First-principles data

r2SCAN run on VTaHfC3 in P3m1, on the lattice of VTaNbC3 finished: density of states within about 0.2 eV of the Fermi level = 0.251 states/eV per atom
GLLB-SC run on NbBiLi2O6 in R3, uniaxial [0001] strain of +1.5% finished: electron effective mass = 0.72 electron masses
PBE run on RuPbO3 in R3m finished: theoretical band gap = 0.00 eV
PBEsol run on WMoO4 in P-6m2, -3% biaxial strain in the (0001) plane finished: electron effective mass = 0.68 electron masses
revPBE run on NbVC2 in P-6m2 finished: theoretical band gap = 0.00 eV
optB88-vdW run on PbHfO3 (lead hafnate) in P4mm finished: volume = 14.5 Å³ per atom; vs experimental value: PbHfO3 (Pbam): volume 14.12 Å³/atom (diffraction)
PET-OMat-S (machine-learned potential) run on GeSe2 (germanium diselenide) in I-42d finished: shear modulus (Hill average) = 10.20 GPa, Young's modulus (Hill average) = 24.61 GPa, elastic constant C11 = 27.42 GPa, elastic constant C12 = -1.34 GPa, elastic constant C13 = 14.41 GPa, elastic constant C33 = 25.85 GPa; vs experimental value: GeSe2 (amorphous): shear modulus 11 GPa, Young's modulus 27.5 GPa
SCAN run on MnCdSSe in Cm, (001) plane strained biaxially by -1.5% finished: largest spin moment on one atom = 4.420 μB
PBE run on ordered Mg0.25Zn0.75O in P3m1, (0001) plane strained biaxially by -1% finished: theoretical band gap = 1.13 eV; vs experimental value: Mg0.25Zn0.75O (alloy, wurtzite, P63mc): band gap 3.8 eV (film, 300 K, optical absorption)
PBE+D3(BJ) run on Mg2AsBr in R3m finished: shear modulus (Hill average) = 10.39 GPa, Young's modulus (Hill average) = 27.90 GPa, elastic constant C11 = 64.03 GPa, elastic constant C12 = 38.18 GPa, elastic constant C13 = 14.38 GPa
SCAN run on L12 Ir3Ta in Pm-3m, (001) plane strained biaxially by +0.75% finished: density of states within about 0.2 eV of the Fermi level = 0.306 states/eV per atom, mean Fermi velocity = 6.798 10⁵ m/s, energy relative to the unstrained cell = 3.587 meV/atom, mean in-plane stress, positive in tension = 5.044 GPa
PBEsol run on Ni5Pt4Fe2Mn in Pmm2, uniaxial [100] strain of -1.5% finished: magnetic moment = 1.19 μB per atom